{"compound": "Y2CoZn", "space_group": "P4/mmm", "method": "HSEsol", "computed VBM–CBM gap [eV]": 0.00}
{"compound": "MoAl2", "space_group": "Cmcm", "system": "(001) surface, 9.2 Å film", "method": "SCAN+rVV10", "mean density of states in a window of roughly ±0.2 eV centred on EF [states/eV per atom]": 0.653}
{"compound": "CsKO", "space_group": "C2/m", "system": "(001) face, 20.3 Å thick film", "method": "HISS+SOC", "computed lowest direct bandgap [eV]": 1.865}
{"compound": "CoNiZn2", "space_group": "Fm-3m", "method": "vdW-DF2", "mean density of states in a window of roughly ±0.2 eV centred on EF [states/eV per atom]": 0.542, "mean Fermi velocity ⟨vF⟩ [10⁵ m/s]": 3.623}
{"compound": "TiTa2", "space_group": "I4/mmm", "system": "Sn dopant on a Ta site, 1-in-18 replacement", "method": "LDA", "remark": "doubtful: it includes the strain energy of another functional's geometry", "substitutional energy [eV]": -1.16}
{"compound": "Y3NiCu2Al3", "space_group": "P-62m", "system": "(10-10) face, 6.0 Å thick film", "method": "r2SCAN", "E_vac − EF [eV]": 2.80}
{"compound": "LaIrSb", "space_group": "P-62m", "method": "r2SCAN", "mean density of states in a window of roughly ±0.2 eV centred on EF [states/eV per atom]": 0.567, "VRH shear modulus G [GPa]": 32.81, "isotropic Young's modulus in the Voigt–Reuss–Hill (VRH) scheme [GPa]": 89.57, "single-crystal elastic constant C11 [GPa]": 143.1, "single-crystal elastic constant C12 [GPa]": 98.56, "single-crystal elastic constant C13 [GPa]": 88.67}
{"compound": "ordered W0.5Mo0.5S0.25Te1.75", "space_group": "P1", "system": "Sb dopant on a Te site (site 6 of 7), 1-in-14 replacement", "method": "r²SCAN+rVV10", "remark": "doubtful: the moment doesn't fit the electron count, so bands are partly filled on this k-mesh", "total spin magnetic moment of the cell [μ_B]": 0.551, "maximum local spin moment [μ_B]": 0.118}
{"compound": "LaPtPdIn", "system": "(10-10)-oriented film, approx. thickness 8 Å, Y instead of the outermost La", "method": "PBEsol", "mean density of states in a window of roughly ±0.2 eV centred on EF [states/eV per atom]": 0.594}
{"compound": "TiRu5Al4", "space_group": "P4/mmm", "method": "PET-OMAD-S (machine-learned potential)", "single-crystal elastic constant C44 [GPa]": 107.0, "polycrystalline Poisson's ratio ν (Hill average)": 0.290, "longitudinal sound velocity vl (polycrystalline) [km/s]": 6.408, "polycrystalline transverse sound velocity [km/s]": 3.486, "ΘD (elastic) [K]": 488.3}
{"compound": "Bi2Sb4S3Te6", "space_group": "Cm", "method": "PET-OMat-S+D3(BJ) (machine-learned potential)", "lowest ω_opt(Γ) (< 0 if imaginary) [cm-1]": -26.18}
{"compound": "ordered In0.875Ga0.125Se0.625S0.375", "space_group": "P3m1", "system": "P dopant on a S site (site 3 of 3), 1-in-12 replacement", "method": "HSE06+D3(BJ)", "computed largest energy gap near the Fermi level [eV]": 0.575, "computed E_LUMO − E_HOMO [eV]": 0.195, "total spin magnetic moment of the cell [μ_B]": 1, "maximum local spin moment [μ_B]": 0.328}
{"compound": "monoclinic digallium trisulfide", "system": "Ge dopant on a Ga site (site 2 of 2), 1-in-12 replacement", "lab value": "undoped Ga2S3 (monoclinic, Cc): band gap = 3.05 eV (single crystal, 300 K, thermoreflectance)", "method": "HSE06", "remark": "doubtful: a missing or small moment may come from starting with too little spin, or none", "computed largest energy gap near the Fermi level [eV]": 1.448, "computed E_LUMO − E_HOMO [eV]": 0.000}
{"compound": "Ag2Sn", "space_group": "I4/mmm", "method": "PBEsol", "heat of formation [eV/atom]": -0.01}
{"compound": "Ta4Ir4Al7Pb", "space_group": "I4/mmm", "system": "intermediate defect pair", "method": "HSE06", "remark": "doubtful: it includes the strain energy of another functional's geometry", "pairwise interaction energy ΔE_int (positive = repulsive) [eV]": -0.117}
{"compound": "Ir2In3", "space_group": "P-3m1", "system": "(0001) face, 22.0 Å thick film", "method": "r2SCAN", "computed VBM–CBM gap [eV]": 0.00}
{"compound": "cobalt phosphosulphide (CoPS)", "space_group": "P21/c", "system": "(001) face, 13.3 Å thick film", "method": "r2SCAN", "IP [eV]": 5.17}
{"compound": "FeCo3Ga2", "space_group": "P4/mmm", "system": "(101) surface, 5.4 Å film", "method": "HSE06", "mean density of states in a window of roughly ±0.2 eV centred on EF [states/eV per atom]": 0.224, "spin polarization ratio near the Fermi energy [%]": 40.15, "maximum local spin moment [μ_B]": 3.288}
{"compound": "RhCo4", "space_group": "R-3m", "method": "r2SCAN", "mean density of states in a window of roughly ±0.2 eV centred on EF [states/eV per atom]": 0.873, "spin polarization ratio near the Fermi energy [%]": -68.15, "maximum local spin moment [μ_B]": 1.973}
{"compound": "mercury(II) selenide (HgSe)", "space_group": "Pmn21", "system": "(110) face, 7.8 Å thick film", "method": "PET-OMat-S (machine-learned potential)", "remark": "doubtful: the cells may differ in a second way, such as a distortion that only some of them made, so their differences needn't come from the stated change", "specific surface energy [J/m^2]": -0.04}
{"compound": "Hf2ZrAl", "space_group": "P4/mmm", "system": "neutral Al-on-Zr antisite, 32-site supercell, all Δμ = 0 relative to the elemental phases", "method": "PET-OMAD-S (machine-learned potential)", "ΔEf [eV]": -0.03}
{"compound": "PbTe2", "space_group": "Pnnm", "system": "(001) face, 9.5 Å thick film", "method": "HSE06", "IP [eV]": 4.75}
{"compound": "CsRhSe2", "space_group": "P-3m1", "system": "(11-20) face, 5.8 Å thick film", "method": "rev-vdW-DF2", "remark": "doubtful: it includes the strain energy of another functional's geometry", "specific surface energy [J/m^2]": 0.61}
{"compound": "Ta3Pt4", "space_group": "I4/mmm", "method": "PBEsol", "computed VBM–CBM gap [eV]": 0.00}